Q: What does GFN1-xTB (tight binding) give for the gallium aluminum arsenide GaAl2As3 [P3m1, #156]?
A: The atomic volume is 22.4 Å^3/atom.

Q: What does PBEsol give for klockmannite CuSe (+1.6% biaxial strain in the (0001) plane, other dimensions held)?
A: The near-Fermi-level density of states (DOS, window half-width ≈ 0.4 eV) is 0.360 states/eV per atom, the E_strained − E_unstrained is 6.258 meV/atom and the average in-plane stress (tensile positive) is 3.246 GPa.

Task: estimate the PBEsol result for the sodium gold rhenium oxide NaAuRe2O8 [I-4, #82] (at 3 GPa).
Answer: ΔV/V -6.087 %

Q: What does revPBE+D3(BJ) give for the rubidium sodium lead fluoride RbNaPb2F6 [P4/mmm, #123]?
A: The theoretical minimum direct energy gap is 3.707 eV.

Task: estimate the rev-vdW-DF2 result for the tin platinum selenide SnPtSe4 [P-3m1, #164].
Answer: near-Fermi-level density of states (DOS, window half-width ≈ 0.2 eV) 0.187 states/eV per atom

Task: estimate the PBEsol result for GeHf5N8 [F-43m, #216] (remark: doubtful).
Answer: static relative permittivity 61.0

Q: What does PET-OMat-S (machine-learned potential) give for 4H-SiC?
A: The wavenumber of the lowest-lying optical phonon at the Brillouin zone centre (negative if imaginary) is 190.5 cm-1.

Task: estimate the SevenNet-l3i5 (machine-learned potential) result for the niobium molybdenum nitride Nb2MoN3 [P-6m2, #187].
Answer: atomic volume 10.7 Å^3/atom

Task: estimate the r2SCAN result for HfZr3N4 [C2/m].
Answer: atomic volume 11.9 Å^3/atom

Task: estimate the r2SCAN result for the lithium calcium antimonide LiCaSb [P4/nmm, #129].
Answer: atomic volume 25.2 Å^3/atom

Q: What does LDA give for intermetallic TaWMo [Fmm2, #42]?
A: The atomic volume is 15.8 Å^3/atom.

Task: estimate the PBE result for ScBN2 [R3m, #160].
Answer: wavenumber of the lowest-lying optical phonon at the Brillouin zone centre (negative if imaginary) 132.4 cm-1, mean clamped-ion dielectric constant 7.702, isotropically averaged refractive index n(λ → ∞) 2.775 and refractive index difference ne − no -0.071

Task: estimate the LAK result for tetragonal LaOCl (+4.5% biaxial strain in the (100) plane, other dimensions held).
Answer: electron effective mass 1.03 m_e

Q: What does PBE give for beta-quartz GeO2 [P6222]?
A: The atomic volume is 16.9 Å^3/atom.
Measurements on GeO2 (P42/mnm) find a volume of 9.22 Å³/atom (diffraction).

Task: estimate the r2SCAN result for β-tridymite SiO2 [P63/mmc].
Answer: atomic volume 16.9 Å^3/atom
When SiO2 (P63/mmc) is measured, the volume is 15.23 Å³/atom (diffraction).

Task: estimate the MACE-MPA-0 (machine-learned potential) result for the lanthanum lutetium sulfide LaLuS3 [C2/m, #12].
Answer: compression modulus 62 GPa

Q: What does MACE-MPA-0 (machine-learned potential) give for Al2NbSbO8 [Cm]?
A: The formation energy is -2.54 eV/atom.

Q: What does r2SCAN give for the tantalum niobium oxide TaNbO4 [Pmmm, #47] (at 6 GPa)?
A: The atomic volume is 11.5 Å^3/atom.

Q: What does HSE06@PBE give for the barium lead zirconium oxide BaPbZr2O6 [P4/mmm, #123]?
A: The theoretical minimum direct energy gap is 5.000 eV.

Task: estimate the PBEsol result for Zn2SSe [P3m1, #156].
Answer: atomic volume 20.8 Å^3/atom

Q: What does PBE give for intermetallic CoRu [Cmme, #67]?
A: The formation energy is 0.38 eV/atom.

Q: What does r2SCAN give for the gallium aluminum nitride GaAlN2 [P3m1, #156]?
A: The hole conductivity effective mass (directional harmonic mean) is 0.700 m_e.

Q: What does GFN1-xTB (tight binding) give for Ge2Si [Pmn21, #31] (-4.5% uniaxial strain along [001], other dimensions held)?
A: The E_strained − E_unstrained is 17.04 meV/atom and the uniaxial tensile stress (negative in compression) is -5.215 GPa.

Task: estimate the r2SCAN result for 8H-ZnS (+2% uniaxial strain along [0001]).
Answer: a 3.791 Å, unit-cell edge length c 25.40 Å, ρ 4.095 g/cm3, avg. NN distance rNN 2.337 Å, shortest Zn nearest-neighbour distance 2.337 Å and longest Zn bond length in the first coordination shell 2.357 Å
In experiments on unstrained ZnS (8H, P63mc), a = 3.82, c = 24.96 Å. In experiments on unstrained ZnS (wurtzite, P63mc), the density is 4088 kg/m³ (298 K).